First-principles data

rutile GeO2 (space group P42/mnm), +3.6% shear strain between [001] and [100]
functional: DSH
calculated minimum direct energy gap: 5.117 eV
experiment: unstrained GeO2 (rutile, P42/mnm): optical gap 5.35 eV (direct-allowed transition)

OsSi₄P₄ (space group P1, No. 1), uniaxial [010] strain of +3%, laterally clamped
functional: PBEsol
remark: without LO-TO splitting
top zone-centre optical mode: 501 cm⁻¹

ordered Sc₀.₅In₀.₅N (space group R3̄m, No. 166), biaxially strained by -1.5% in the (0001) plane
functional: PET-OMAD-S (machine-learned potential)
V/N: 11.6 Å3/atom

Ga₂MgSe₄ (space group Fd3̄m, No. 227)
functional: GW (G₀W₀@r2SCAN)
calculated minimum direct energy gap: 1.681 eV
experiment: Ga2MgSe4 (defect chalcopyrite-like, tetragonal, I-4): band gap 2.96 eV (powder, 300 K, UV-Vis-NIR diffuse reflectance)